{"formula": "Sn2GeO6", "sg": "P21/c", "xc": "DFT-r2SCAN", "ρ [g/cm3]": 6.79, "formation energy ΔEcp relative to the most competing phases [meV/atom]": 42, "atomization energy per atom [eV per atom]": 4.82}
{"formula": "K2Mg5SnO8", "sg": "R-3m", "case": "(10-14) surface plane", "xc": "r2SCAN+rVV10", "remark": "a learned potential puts a cut that couldn't be used 0.32 J/m² lower", "ionization potential (semilocal DFT) [eV]": 3.62, "electron affinity at the semilocal level [eV]": 0.42}
{"formula": "CuMg16Hg16S32", "sg": "P2", "case": "no spin", "xc": "DFT-r2SCAN", "ΔHf [eV per atom]": -0.89}
{"formula": "Cs4Nb20S41", "sg": "P3m1", "case": "(0001) surface plane", "xc": "r2SCAN+rVV10", "surface energy σ [J m-2]": 0.19}
{"formula": "CuAlCr4Te8", "sg": "F-43m", "xc": "DFT-r2SCAN", "remark": "the magnetic order is undecided", "magnetic moment [μ_B/atom]": 0.00}
{"formula": "rhodium", "sg": "Amm2", "xc": "DFT-r2SCAN", "average volume per atom [Å^3/atom]": 14.8, "observed": "Rh (Fm-3m): volume = 13.75 Å³/atom (diffraction)"}
{"formula": "Tm6C3Te2", "sg": "C2/m", "xc": "r2SCAN+rVV10", "average volume per atom [Å^3/atom]": 21.9}
{"formula": "Ga20Sn5O39Te", "sg": "Cm", "xc": "r2SCANh", "ΔHf [eV per atom]": -1.97}
{"formula": "K2BaCuGaSi3", "sg": "Pmn21", "xc": "r2SCANh", "average volume per atom [Å^3/atom]": 28.4}
{"formula": "Ti2V3Tc4", "sg": "P-3m1", "xc": "DFT-r2SCAN", "average vacancy-set energy [eV]": 3.15}
{"formula": "Ba2AlSe3", "sg": "R-3c", "case": "neutral V_Se center", "xc": "r2SCAN+rVV10", "vacancy-induced Δμ_tot [Bohr magnetons]": 0.00}
{"formula": "GdMgAlO4", "sg": "P21/c", "xc": "DFT-r2SCAN", "remark": "the magnetic order is undecided", "magnetic moment [μ_B/atom]": 0.00}
{"formula": "Ta2NiCuAl2", "sg": "C2/m", "xc": "DFT-r2SCAN", "majority-minus-minority spin polarisation of the current [%]": 17, "lowest plasma frequency ωp along any direction [eV]": 3.17, "maximum plasma frequency over all directions [eV]": 3.67, "bulk resistivity times mean free path, ρ0λ [10⁻¹⁶ Ω m²]": 15.1, "minimum ρλ over the transport axes [10⁻¹⁶ Ω m²]": 13.3, "worst-axis ρλ product [10⁻¹⁶ Ω m²]": 18.4}
{"formula": "Bi3ScO6", "sg": "R-3", "xc": "DFT-r2SCAN", "shear modulus [GPa]": 36, "elastic modulus [GPa]": 92}
{"formula": "NiHg4", "sg": "Im-3m", "xc": "r2SCAN+rVV10", "magnetic moment [μ_B/atom]": 0.00}
{"formula": "Tl3CdBr2Cl3", "sg": "C2/m", "xc": "r2SCAN+rVV10", "ρ [g/cm3]": 6.28, "formation energy ΔEcp relative to the most competing phases [meV/atom]": 46, "atomization energy per atom [eV per atom]": 2.84}
{"formula": "LaCu3As2", "sg": "C2/m", "xc": "DFT-r2SCAN", "ΔHf [eV per atom]": -0.61}
{"formula": "Sr4Ta2S9", "sg": "P321", "xc": "DFT-r2SCAN", "average volume per atom [Å^3/atom]": 25.0}
{"formula": "Ag2GaAlTe4", "sg": "I-4", "case": "(1 0 1) surface plane", "xc": "r2SCAN+rVV10", "surface energy σ [J m-2]": 0.42}
{"formula": "Th3Pd5-type Er3Si5", "xc": "DFT-r2SCAN", "ΔHf [eV per atom]": -0.70}
{"formula": "ordered W0.5Mo0.5Te2", "sg": "Pmc21", "xc": "vdW-DF-cx", "average volume per atom [Å^3/atom]": 24.8}
{"formula": "AsSe2", "sg": "C2", "xc": "DFT-HSE06", "calculated minimum direct energy gap [eV]": 1.87}
{"formula": "BaPdSi", "sg": "P213", "xc": "DFT-r2SCAN", "average vacancy-set energy [eV]": 2.02}
{"formula": "Fe3Sn4", "sg": "C2/m", "xc": "DFT-r2SCAN", "magnetic moment [μ_B/atom]": 0.00}
{"formula": "Cs7In8Sb8As3Te", "sg": "P21", "xc": "r2SCAN+rVV10", "ΔHf [eV per atom]": -0.54}
{"formula": "yttrium scandate", "sg": "Pnma", "xc": "DFT-r2SCAN", "energy gain upon hole self-trapping [eV]": 0.47, "separation between the STH level and the top of the valence band [eV]": 1.82}
{"formula": "tetragonal zircon BiVO4", "sg": "I41/amd", "xc": "DFT-HSE06", "average volume per atom [Å^3/atom]": 14.3, "observed": "volume = 14.63 Å³/atom (diffraction)"}
{"formula": "barium hexafluorostannate", "sg": "R-3", "case": "(11-20) surface plane, against: Si", "xc": "band alignment (HSE06, as a correction to r2SCAN+rVV10)", "HSE06 conduction band offset at the most stable surface relative to Si [eV]": 1.07, "hole barrier height from Si (HSE06, most stable facet) [eV]": 5.64, "min(CBO, VBO) vs. Si (HSE06) [eV]": 1.07}
{"formula": "Na3Ge3TaSi2O14", "sg": "P321", "xc": "DFT-r2SCAN", "magnetic moment [μ_B/atom]": 0.00}
{"formula": "Mn2Co3Ni", "sg": "Cmmm", "xc": "DFT-r2SCAN", "maximum on-site magnetic moment [Bohr magnetons]": 3.27, "μ_0M_s [T]": 2.11, "Fermi-level spin polarization magnitude [%]": 59, "lowest energy among non-FM spin configurations, referenced to FM [meV per magnetic atom]": 69}
{"formula": "PdCu47Ge6", "sg": "P1", "xc": "DFT-r2SCAN", "ΔHf [eV per atom]": 0.01}
{"formula": "Zn16GaGe15N32", "sg": "P1", "xc": "DFT-r2SCAN", "ΔHf [eV per atom]": -0.32}